Simulation summary

formula & symmetry & case & method & remark & computed band gap [eV] & expt. \\
\hline
Mg₃Y₄Fe₂ & P2/m & - & GGA-PBEsol & - & 0.00 & - \\
SnO2 & I4/m & +1.12% shear strain between [100] and [001] & GW (G₀W₀@r²SCAN) & - & 3.85 & unstrained SnO2 (phase not stated): band gap = 3.6 eV (bulk, approximate) \\
ordered Mo₀.₇₅W₀.₂₅Se₃ & Cm & - & r²SCAN & - & 0.20 & - \\
Cu₄Sb₄Se₃STe₄ & Pm & -2% equibiaxial strain in (001) & HSE06+D3(BJ) & - & 0.87 & - \\
Sr3Al2Cd4 & C2/m & - & HISS & - & 0.00 & - \\
Ti₄V₂Ge₅ & Ibam & - & HSE & - & 0.00 & - \\
As₂Se₃ & C2/m & uniaxial [010] strain of -1% & PBE0 & - & 1.62 & unstrained As2Se3 (amorphous): optical gap = 1.8 eV (300 K, optical absorption) \\
wurtzite-stannite Cu2ZnGeS4 & Pmn21 & -1.6% uniaxial strain along [010] & GGA-PBEsol & - & 0.52 & unstrained Cu2ZnGeS4 (orthorhombic, Pmn21): band gap = 2.0 eV \\
Pt₂In & P6₃/mmc & +2% biaxial strain in (0001), no Poisson relaxation & GGA-PBEsol & - & 0.00 & - \\
GaAlSe₃ & Cmc2₁ & uniaxial [001] strain of +1% & r²SCAN+D3(BJ) & - & 1.29 & - \\
SbSBr & P3m1 & - & DD-RSH-CAM & - & 1.92 & SbSBr (Pnma): band gap = 2.2 eV \\
Sc2In2GaN5 & R-3m & - & GW (G₀W₀@HSE06) & - & 2.94 & - \\
2H-GaSb & - & in the AlSb lattice & revTPSS & - & 0.00 & GaSb (P63mc): band gap = 0.84 eV (nanostructure, monochromated valence EELS onset) \\
CdNi5 & Cmmm & - & HSE & - & 0.00 & - \\
Pd₃Zn₈ & C2/m & - & HISS & - & 0.00 & - \\
ordered Sn₀.₅Si₃.₅C & Cm & -1.6% equibiaxial strain in (001) & GFN1-xTB (tight binding) & - & 0.00 & - \\
α-PbO2 & Pbcn & -1.6% uniaxial strain along [100] & mBJ & doubtful: so small a gap may close between the k-points & 0.05 & unstrained PbO2 (β, P42/mnm): optical gap = 1.7 eV \\
Fe₃Sn & P6₃/mmc & +1% equibiaxial strain in (10-10) & GGA-PBEsol & - & 0.00 & - \\
Y2Zn17 & R-3m & +1.2% biaxial strain in the (0001) plane & DFT-LDA & - & 0.00 & - \\
Pd3Ag2Bi & Cmmm & on the lattice of Pd3Ag2Sn & DFT-LDA & - & 0.00 & - \\
Cu₂Bi₂O₂SSe & P4mm & - & TASK & - & 1.14 & BiCuOS0.5Se0.5 (alloy, P4/nmm): band gap = 0.89 eV (infrared diffuse reflectance) \\
Bi2O3 & P63mc & - & M08-HX & - & 5.18 & Bi2O3 (monoclinic alpha (JCPDS 71-2274), P21/c): band gap = 2.79 eV (powder, UV-vis diffuse reflectance) \\
Sr₂CdH₆ & P-3m1 & in the Sr₂MgH₆ lattice & DFT-LDA & - & 0.59 & - \\
KClF₆ & R-3m & +0.8% equibiaxial strain in (11-20) & DSH & - & 7.06 & - \\
ordered Hf₀.₇₅Zr₀.₂₅Ru & C2/m & - & HSEsol & - & 0.00 & - \\
Ti₄SnSe₆Te₄ & P3m1 & - & rev-vdW-DF2 & - & 0.00 & - \\
ordered InTe₀.₅Se₀.₅ & Fmmm & - & r²SCAN & - & 0.20 & - \\
SiGe₅O₁₂ & Cm & under 6 GPa & evGW0@r²SCAN & - & 7.00 & - \\
MnFeCo₂Pb₂ & Pmc2₁ & - & r²SCAN & - & 0.00 & - \\
AuAlSe₂ & I-42d & - & GGA-PBEsol & doubtful: the gap is so narrow that the bands may be crossed or inverted & 0.05 & - \\
Cs₂AuI₃Br₂ & P-1 & - & evGW0@r²SCAN & - & 1.05 & - \\
TlInAl₂Po₄ & I422 & - & r²SCANh & - & 0.50 & - \\